DFT results

rhombohedral magnesium zinc selenide (Mg<sub>4</sub>ZnSe<sub>5</sub>) in R3m, rhombohedral, +3% strain along the [1-100] axis, no transverse cell relaxation | HSE06 hybrid DFT | theoretical lowest direct band-gap energy E<sub>dir</sub> 2.794 eV | elastic strain energy 5.741 meV atom⁻¹ | applied uniaxial stress (σ > 0 for tension) 2.349 GPa
monoclinic Cs<sub>2</sub>AcLaS<sub>3</sub>O in Pm, monoclinic | PBEsol0 | theoretical lowest direct band-gap energy E<sub>dir</sub> 4.057 eV
SiSn in P63mc, -1.5% biaxial strain in the (0001) plane, other dimensions held | HSE06 hybrid DFT | theoretical lowest direct band-gap energy E<sub>dir</sub> 1.144 eV | elastic strain energy 6.608 meV atom⁻¹ | avg. in-plane stress (+ = tension) -2.693 GPa
Pb4SSeTe2 in R3m, rhombohedral | r2SCAN0 | theoretical lowest direct band-gap energy E<sub>dir</sub> 2.698 eV
BaMg2Sb2 in I4/mmm | B1WC | theoretical lowest direct band-gap energy E<sub>dir</sub> 1.413 eV
wurtzite ZnTe in P6<sub>3</sub>mc, hexagonal, under +1.12% shear between [1-100] and [11-20] | BLYP | theoretical lowest direct band-gap energy E<sub>dir</sub> 0.948 eV [experiment: ZnTe (P63mc): band gap 2.3 eV (nanostructure, micro-photoluminescence of single nanowires at room temperature)]
tetragonal strontium beryllium nitride (Sr<sub>2</sub>BeN<sub>2</sub>) in I4/mmm, tetragonal | r2SCAN meta-GGA | theoretical lowest direct band-gap energy E<sub>dir</sub> 1.309 eV
triclinic PCl<sub>2</sub>Br in P1, triclinic, lattice fixed to that of AsCl<sub>2</sub>Br | HISS | theoretical lowest direct band-gap energy E<sub>dir</sub> 3.755 eV
ringwoodite (Mg<sub>2</sub>SiO<sub>4</sub>), biaxially strained by +1% in the (110) plane | r2SCAN meta-GGA | theoretical lowest direct band-gap energy E<sub>dir</sub> 5.775 eV [experiment: unstrained Mg2SiO4 (forsterite, Pnma): band gap 8.7 eV (300 K, normal-incidence specular reflectance)]
tetragonal Ga<sub>2</sub>AlPAs<sub>2</sub> in I-4m2, tetragonal, biaxially strained by +0.8% in the (001) plane | HSE06 hybrid DFT | theoretical lowest direct band-gap energy E<sub>dir</sub> 2.111 eV
monoclinic barium strontium molybdenum oxide (BaSrMo<sub>2</sub>O<sub>8</sub>) in Pm, monoclinic, biaxially strained by +0.8% in the (100) plane | HSE06 hybrid DFT | theoretical lowest direct band-gap energy E<sub>dir</sub> 5.679 eV | elastic strain energy 0.320 meV atom⁻¹ | avg. in-plane stress (+ = tension) 0.403 GPa [experiment: BaSrMo2O8 (alloy, I41/a): band gap 4.71 eV (nanostructure, UV-visible absorption)]
CsRb3AuICl2 in Pm | vdW-DF-cx | theoretical lowest direct band-gap energy E<sub>dir</sub> 3.502 eV
tetragonal Zn<sub>5</sub>Se<sub>4</sub>Te in I-4m2, tetragonal, biaxially strained by +2% in the (100) plane | WC | theoretical lowest direct band-gap energy E<sub>dir</sub> 0.552 eV
rhombohedral Ag<sub>2</sub>TeI<sub>6</sub> in R-3, rhombohedral | r2SCAN meta-GGA | theoretical lowest direct band-gap energy E<sub>dir</sub> 1.535 eV
monoclinic calcium magnesium selenide (CaMg<sub>5</sub>Se<sub>6</sub>) in C2/m, monoclinic | HSE06 hybrid DFT | theoretical lowest direct band-gap energy E<sub>dir</sub> 3.379 eV
half-Heusler ZrPtPb, lattice fixed to that of ZrPtSn | HSE06 hybrid DFT | theoretical lowest direct band-gap energy E<sub>dir</sub> 2.107 eV
trigonal GaAl<sub>2</sub>BAs<sub>4</sub> in P3m1, trigonal | r2SCAN50 | theoretical lowest direct band-gap energy E<sub>dir</sub> 2.908 eV
Cs2SI4 in I4/mmm | r2SCAN meta-GGA | theoretical lowest direct band-gap energy E<sub>dir</sub> 1.841 eV
In3GaAlAs5 in R3m | GW (G0W0@r2SCAN) | theoretical lowest direct band-gap energy E<sub>dir</sub> 0.777 eV
tetragonal CuAgCdSnS<sub>4</sub> in I-4, tetragonal | HSE06 hybrid DFT | theoretical lowest direct band-gap energy E<sub>dir</sub> 1.189 eV | harmonic average of the effective mass of holes over crystal directions 0.392 m_0
AlSbO4 in Cmmm | TASK | theoretical lowest direct band-gap energy E<sub>dir</sub> 3.569 eV
LuHAt2 in P63/mmc | LDA (VWN) | theoretical lowest direct band-gap energy E<sub>dir</sub> 2.514 eV
cubic titanium platinum silicide (TiPtSi) in F-43m, cubic, biaxially strained by +2% in the (110) plane | r2SCAN meta-GGA | theoretical lowest direct band-gap energy E<sub>dir</sub> 1.774 eV
calcium titanate-type MgAl<sub>2</sub>O<sub>4</sub> | r2SCAN+D4 | theoretical lowest direct band-gap energy E<sub>dir</sub> 6.257 eV
MgI2 in I-42d | HSE06 hybrid DFT | theoretical lowest direct band-gap energy E<sub>dir</sub> 4.650 eV
tetragonal Cd<sub>2</sub>SiTe<sub>4</sub> in I-42m, tetragonal, lattice fixed to that of Mg<sub>2</sub>SiTe<sub>4</sub> | DFT-LDA | theoretical lowest direct band-gap energy E<sub>dir</sub> 1.664 eV
rhombohedral InAl<sub>3</sub>P<sub>2</sub>As<sub>2</sub> in R3m, rhombohedral, biaxially strained by -1% in the (0001) plane | HSE06 hybrid DFT | theoretical lowest direct band-gap energy E<sub>dir</sub> 2.542 eV | elastic strain energy 2.480 meV atom⁻¹ | avg. in-plane stress (+ = tension) -1.753 GPa
4H-SnS<sub>2</sub>, -3.6% strain along the [11-20] axis, no transverse cell relaxation | r2SCAN+rVV10 | theoretical lowest direct band-gap energy E<sub>dir</sub> 1.837 eV [experiment: unstrained SnS2 (CdI2 type, P-3m1): smallest direct gap 2.88 eV (single crystal, forbidden direct transitions, optical absorption)]
monoclinic magnesium lead mercury sulfide (MgPbHg<sub>2</sub>S<sub>4</sub>) in Cm, monoclinic, lattice fixed to that of MgCdHg<sub>2</sub>S<sub>4</sub> | HSE06 hybrid DFT | theoretical lowest direct band-gap energy E<sub>dir</sub> 1.891 eV
rhombohedral Ca3SiO5 in R3m, +1% uniaxial strain along [0001], other dimensions held | M06-2X | theoretical lowest direct band-gap energy E<sub>dir</sub> 7.076 eV
rhombohedral magnesium zinc indium oxide (MgZn<sub>2</sub>In<sub>2</sub>O<sub>6</sub>) in R3m, rhombohedral, lattice fixed to that of CdZn<sub>2</sub>In<sub>2</sub>O<sub>6</sub> | HSE06 hybrid DFT | theoretical lowest direct band-gap energy E<sub>dir</sub> 2.205 eV
Ag3PS4 in Pmn21 | HSEsol | theoretical lowest direct band-gap energy E<sub>dir</sub> 2.112 eV [experiment: optical gap 2.43 eV (at room temperature, by diffuse reflectance)]